Computed values

Compound	Space group	Case	expt.	Theory	Remark	Result
HgPb$_3$Te$_4$	P4/mmm, tetragonal	8 GPa	-	vdW-DF-cx	doubtful: the average over energy may be far from the value at the Fermi level itself, and can even change the other way	DOS near E$_F$ (about ±0.2 eV) 0.244 states/eV per atom
Al$_4$Ag	R$\bar{3}$m, rhombohedral	-	-	r2SCAN+SOC	-	theoretical VBM–CBM gap 0.0 eV
Ga$_3$Fe$_3$Mn$_2$	Pmmm, orthorhombic	-	-	r²SCAN	-	magnetization M 1.7 μB per atom
BiYTe	P4/nmm, tetragonal	-	-	vdW-DF-cx	-	volume 29 Å3/atom
SnHgPbS$_3$	P3m1, trigonal	-	-	PET-OMAD-S (machine-learned potential)	-	C11 65.17 GPa; C12 69.76 GPa; C13 52.87 GPa; C33 77.21 GPa; C44 -7.77 GPa
IrNi$_3$Co$_4$	P2/m, monoclinic	-	-	SevenNet-l3i5 (machine-learned potential)	without LO-TO splitting	maximum zone-center phonon frequency (no LO-TO splitting) 318 cm^-1
C₁₂H₈AgN₅O₃	No. 5	-	-	HSE06+D3	-	lattice parameter a 27.04 Å; length of lattice vector b 6.448 Å; lattice constant c 3.735 Å; mass per unit volume 1.932 g/cm3; average nearest-neighbour interatomic distance 1.193 Å; lattice parameter β (conventional cell) 93.36 degrees
Sr4MgZn3Ge4	C2/c	-	-	PBEsol	-	volume 24 Å3/atom
BiNdSbO$_4$Br	I4/mmm, tetragonal	-	-	PBEsol	-	heat of formation -2.1 eV atom⁻¹
SiAs	Pnnm, orthorhombic	8 GPa	SiAs (C2/m) at ambient pressure: band gap 1.45 eV (powder, diffuse reflectance)	HSEsol	-	theoretical VBM–CBM gap 0.0 eV
Co$_3$ZrSc$_2$	P4/mmm, tetragonal	-	-	MACE-MPA-0 (machine-learned potential)	-	compression modulus 120 GPa
Ga$_2$CdZnCu$_2$S$_6$	P1, triclinic	(001) in-plane biaxial strain of -1.2%	-	r²SCAN	-	volume 19 Å3/atom